| Crystal | Space group | System | Functional | Result | measured |
|---|---|---|---|---|---|
| rhombohedral Lu₆MoO₁₂ | - | [0001] axis strained uniaxially by -3% | r2SCAN meta-GGA | cell length a 9.692 Å; lattice parameter c 8.863 Å; density ρ 9.243 g cm⁻³; ⟨dNN⟩ 2.069 Å; minimum first-shell distance around Mo 1.929 Å; distance from Mo to its farthest first-shell neighbor 1.929 Å | unstrained Lu6MoO12 (R-3): a = 9.594, c = 9.127 Å (powder X-ray diffraction) |
| rubidium uranate | I4/mmm | - | r2SCAN meta-GGA | cell length a 4.363 Å; lattice parameter c 13.94 Å; density ρ 5.918 g cm⁻³; ⟨dNN⟩ 2.280 Å | a = 4.345, c = 13.85 Å (tetragonal) |
| MnP-type zirconium monotelluride | - | - | r2SCAN meta-GGA | cell length a 7.437 Å; length of lattice vector b 3.811 Å; lattice parameter c 6.996 Å; density ρ 7.331 g cm⁻³; ⟨dNN⟩ 2.885 Å; minimum first-shell distance around Zr 2.885 Å | a = 7.391, b = 3.772, c = 6.943 Å (293 K, diffraction, on the paper's own axes) |
| RbLiGeF₆ | P312 | (112̄0)-plane biaxial strain: +2% | HSE06 hybrid DFT | cell length a 5.252 Å; lattice parameter c 6.201 Å; density ρ 3.185 g cm⁻³; ⟨dNN⟩ 1.949 Å; minimum first-shell distance around Li 2.029 Å; distance from Li to its farthest first-shell neighbor 2.085 Å | - |
| Nb₅Cr | Cmmm | (001)-plane biaxial strain: -2% | r2SCAN meta-GGA | cell length a 4.611 Å; length of lattice vector b 13.06 Å; lattice parameter c 3.303 Å; density ρ 8.625 g cm⁻³; ⟨dNN⟩ 2.676 Å; minimum first-shell distance around Nb 2.630 Å | - |
| D019 Ni₃In | - | FM spin arrangement | GGA-PBEsol | cell length a 5.267 Å; lattice parameter c 4.165 Å; density ρ 9.656 g cm⁻³; ⟨dNN⟩ 2.513 Å | Ni3In (Ni3Sn type, P63/mmc): a = 5.32, c = 4.24 Å |
| trirutile MgBi₂O₆ | - | [110] axis strained uniaxially by +3% | r2SCAN meta-GGA | cell length a 4.930 Å; lattice parameter c 9.677 Å; density ρ 7.601 g cm⁻³; ⟨dNN⟩ 2.093 Å; minimum first-shell distance around O 2.067 Å; average Poisson strain -0.276 % | unstrained MgBi2O6 (trirutile, P42/mnm): a = 4.826, c = 9.719 Å (X-ray diffraction) |
| V₂CrRuN₄ | P3m1 | [11̄00] axis strained uniaxially by -3.6% | r2SCAN meta-GGA | cell length a 2.688 Å; lattice parameter c 10.69 Å; density ρ 7.552 g cm⁻³; ⟨dNN⟩ 2.013 Å; minimum first-shell distance around N 1.975 Å; distance from N to its farthest first-shell neighbor 2.175 Å | - |
| Sr₄Te₃ | R3̄m | [11̄00] axis strained uniaxially by -1.6% | r2SCAN meta-GGA | cell length a 4.623 Å; lattice parameter c 46.21 Å; density ρ 4.227 g cm⁻³; ⟨dNN⟩ 3.318 Å; minimum first-shell distance around Sr 3.311 Å; distance from Sr to its farthest first-shell neighbor 3.344 Å | - |
| Cr₂Hf₂C₃ | R3m | (101̄0)-plane biaxial strain: -1% | r2SCAN meta-GGA | cell length a 3.183 Å; lattice parameter c 27.32 Å; density ρ 10.43 g cm⁻³; ⟨dNN⟩ 2.084 Å; minimum first-shell distance around C 1.888 Å; distance from C to its farthest first-shell neighbor 2.309 Å | - |
| SiSSe | Pmm2 | - | HSE06+D3 | cell length a 3.401 Å; length of lattice vector b 3.507 Å; lattice parameter c 5.958 Å; density ρ 3.252 g cm⁻³; ⟨dNN⟩ 2.198 Å | SiSSe (phase not stated): density 2.67 g/cm³ (orthorhombic, shock-synthesised, X-ray density) |
| K₂MgH₄ | I4/mmm | - | GGA-PBEsol | cell length a 3.990 Å; lattice parameter c 13.42 Å; density ρ 1.657 g cm⁻³; ⟨dNN⟩ 2.219 Å | a = 4.036, c = 13.592 Å (diffraction) |
| Sc₃Ni₂Si₃ | Cmcm | - | GGA-PBE | cell length a 3.974 Å; length of lattice vector b 9.697 Å; lattice parameter c 13.09 Å | a = 3.981, b = 9.688, c = 13.111 Å (diffraction, on the paper's own axes) |
| In₂B₃N₅ | I4̄m2 | - | r2SCAN meta-GGA | cell length a 2.853 Å; lattice parameter c 22.34 Å; density ρ 6.064 g cm⁻³; ⟨dNN⟩ 1.776 Å; minimum first-shell distance around In 2.072 Å; distance from In to its farthest first-shell neighbor 2.108 Å | - |
| WIr₅ | Amm2 | - | r2SCAN meta-GGA | cell length a 4.398 Å; length of lattice vector b 2.758 Å; lattice parameter c 14.35 Å; density ρ 21.84 g cm⁻³; ⟨dNN⟩ 2.709 Å; minimum first-shell distance around W 2.712 Å | - |
| Pt₃TeSe₅ | R3 | - | r2SCAN+D3(BJ) | cell length a 6.560 Å; lattice parameter c 15.56 Å; density ρ 9.514 g cm⁻³; ⟨dNN⟩ 2.534 Å | - |
| Ti2Cl3Br3 | Amm2 | - | rev-vdW-DF2 | cell length a 5.801 Å; length of lattice vector b 11.09 Å; lattice parameter c 6.444 Å; density ρ 3.538 g cm⁻³; ⟨dNN⟩ 2.462 Å | - |
| chalcopyrite copper gallium telluride | - | [110] axis strained uniaxially by +1% | HSE06 hybrid DFT | cell length a 6.094 Å; lattice parameter c 11.97 Å; density ρ 5.807 g cm⁻³; ⟨dNN⟩ 2.609 Å; minimum first-shell distance around Te 2.597 Å; distance from Te to its farthest first-shell neighbor 2.648 Å | unstrained CuGaTe2 (I-42d): a = 5.99 Å (298 K); unstrained CuGaTe2 (chalcopyrite, I-42d): density 5.95 g/cm³ (298 K) |
| Te2Se | R3m | - | HSE06+D3 | cell length a 4.039 Å; lattice parameter c 19.55 Å; density ρ 6.029 g cm⁻³; ⟨dNN⟩ 2.868 Å; minimum first-shell distance around Te 2.814 Å; distance from Te to its farthest first-shell neighbor 2.976 Å | - |
| Zr4HfSiN2 | P-6m2 | -1.2% biaxial strain in the (0001) plane | r2SCAN meta-GGA | cell length a 3.211 Å; lattice parameter c 14.69 Å; density ρ 7.589 g cm⁻³; ⟨dNN⟩ 2.453 Å; minimum first-shell distance around N 2.268 Å; distance from N to its farthest first-shell neighbor 2.269 Å | - |
| zinc polonide | P6₃mc | (0001)-plane biaxial strain: +1% | r2SCAN meta-GGA | cell length a 4.507 Å; lattice parameter c 7.308 Å; density ρ 7.088 g cm⁻³; ⟨dNN⟩ 2.748 Å; minimum first-shell distance around Zn 2.748 Å; distance from Zn to its farthest first-shell neighbor 2.755 Å | unstrained ZnPo (sphalerite, F-43m): density 7.2 g/cm³ |
| Mg₂In₄AlZnSn₄ | I222 | (010)-plane biaxial strain: -1% | r2SCAN meta-GGA | cell length a 6.420 Å; length of lattice vector b 6.529 Å; lattice parameter c 14.01 Å; density ρ 6.082 g cm⁻³; ⟨dNN⟩ 2.909 Å; minimum first-shell distance around In 2.958 Å | - |
| CoNiCu₄Al₄ | Cm | external pressure of 4.5 GPa | r2SCAN meta-GGA | cell length a 11.46 Å; length of lattice vector b 3.973 Å; lattice parameter c 6.583 Å; density ρ 6.344 g cm⁻³; ⟨dNN⟩ 2.377 Å; minimum first-shell distance around Al 2.271 Å | - |
| In₂AsSb | P4/nmm | input structure in space group P4/nmm | r2SCAN meta-GGA | cell length a 5.743 Å; lattice parameter c 6.527 Å; density ρ 6.577 g cm⁻³; ⟨dNN⟩ 2.802 Å; smallest separation between any indium atom and another atom 2.890 Å | - |
| zirconium triselenide | Cmcm | external pressure of 4.5 GPa | r2SCAN+D3(BJ) | cell length a 5.281 Å; length of lattice vector b 18.25 Å; lattice parameter c 3.692 Å; density ρ 6.127 g cm⁻³; ⟨dNN⟩ 2.534 Å; mean first-shell distance at the Se site 2.624 Å | - |
| SbTeSe4 | P2/m | - | r2SCAN+D3(BJ) | cell length a 6.607 Å; length of lattice vector b 3.863 Å; lattice parameter c 6.755 Å; density ρ 5.824 g cm⁻³; ⟨dNN⟩ 2.793 Å | - |
| Cs₂AgAuCl₆ | I4/mmm | - | GGA-PBEsol | cell length a 7.195 Å; lattice parameter c 10.99 Å; density ρ 4.575 g cm⁻³; ⟨dNN⟩ 2.598 Å; minimum first-shell distance around Cl 2.332 Å; distance from Cl to its farthest first-shell neighbor 2.361 Å | a = 7.38, c = 11.01 Å (tetragonal perovskite superlattice) |
| L12 TaCo3 | Pm-3m | +3% uniaxial strain along [111] | r2SCAN meta-GGA | cell length a 3.625 Å; density ρ 12.48 g cm⁻³; ⟨dNN⟩ 2.532 Å; minimum first-shell distance around Ta 2.532 Å; distance from Ta to its farthest first-shell neighbor 2.594 Å; average Poisson strain -0.587 % | unstrained TaCo3 (α, Cu3Au type, Pm-3m): density 12.25 g/cm³ (X-ray density, metastable phase, X-ray diffraction); unstrained TaCo3 (Pm-3m): a = 3.67 Å (diffraction) |
| Cr₆FeCoB₄ | Amm2 | (001)-plane biaxial strain: +1.6% | r2SCAN meta-GGA | cell length a 4.248 Å; length of lattice vector b 7.217 Å; lattice parameter c 7.162 Å; density ρ 7.109 g cm⁻³; ⟨dNN⟩ 2.149 Å; minimum first-shell distance around B 2.089 Å | - |
| Hf₂PtNiSi₄ | Pm | (001)-plane biaxial strain: +1.5% | r2SCAN meta-GGA | cell length a 5.284 Å; length of lattice vector b 3.982 Å; lattice parameter c 5.655 Å; density ρ 10.09 g cm⁻³; ⟨dNN⟩ 2.508 Å; minimum first-shell distance around Hf 2.694 Å | - |
| HfRh₅ | Cmmm | external pressure of 2 GPa | r2SCAN meta-GGA | cell length a 3.855 Å; length of lattice vector b 11.71 Å; lattice parameter c 3.859 Å; density ρ 13.21 g cm⁻³; ⟨dNN⟩ 2.699 Å; minimum first-shell distance around Hf 2.728 Å | - |
| MoRuCo₄ | F4̄3m | - | GGA-PBEsol | cell length a 6.526 Å; average of the 16 shortest interatomic distances from the Mo site 2.736 Å | - |